erlichmanite (osmium disulfide) / DFT (PBE) / volume: 15.1 Å³/atom; vs experimental value: volume 14.79 Å³/atom (diffraction)
orthorhombic Pb3Bi2S6 (space group Cmcm, no. 63) / AM05 / volume: 25.6 Å³/atom; vs experimental value: volume 25.89 Å³/atom (diffraction)
hcp Ho (space group P63/mmc) / r2SCAN meta-GGA / volume: 31.8 Å³/atom; vs experimental value: volume 31.12 Å³/atom (diffraction)
orthorhombic indium(III) telluride (space group Imm2, no. 44) / DFT (PBEsol) / volume: 35.0 Å³/atom; vs experimental value: In2Te3 (F-43m): volume 35.18 Å³/atom (diffraction)
orthorhombic Ba2GdInTe5 (space group Cmc21, no. 36) / RPBE / volume: 39.7 Å³/atom; vs experimental value: volume 35.32 Å³/atom (153 K, diffraction)
Th3Si2 (space group P4/mbm) / optB88-vdW / volume: 25.8 Å³/atom; vs experimental value: volume 25.50 Å³/atom (diffraction)
C40 chromium disilicide (space group P6222, no. 180) / r2SCAN+rVV10 / volume: 11.5 Å³/atom; vs experimental value: volume 12.02 Å³/atom (diffraction)
beta-germanium nitride / vdW-DF-cx / volume: 12.4 Å³/atom
triclinic thallium antimony sulfide / MS2 / volume: 27.1 Å³/atom; vs experimental value: volume 26.66 Å³/atom (diffraction)
rhombohedral RbTbSe2 (space group R-3m, no. 166) / HSE06 hybrid DFT / volume: 30.9 Å³/atom; vs experimental value: volume 30.37 Å³/atom (153 K, diffraction)
monoclinic chromium tetraphosphide (space group C2/c, no. 15) / r2SCAN+rVV10 / volume: 15.4 Å³/atom
CsCl-type ScAu / MS2 / volume: 19.1 Å³/atom; vs experimental value: volume 19.14 Å³/atom (diffraction)
otavite (cadmium carbonate) / PBEsol, at 300 K with vibrations, on the crystal relaxed again in that / volume: 11.6 Å³/atom; vs experimental value: volume 11.39 Å³/atom (diffraction)
cubic thallium iodide / BEEF-vdW / volume: 41.3 Å³/atom; vs experimental value: volume 36.99 Å³/atom (diffraction)
B2 ScRh (space group Pm-3m, no. 221) / RPBE / volume: 17.3 Å³/atom; vs experimental value: volume 16.45 Å³/atom (diffraction)
triclinic niobium pentaiodide (space group P-1, no. 2) / vdW-DF3-opt2 / volume: 37.2 Å³/atom; vs experimental value: volume 37.95 Å³/atom (diffraction)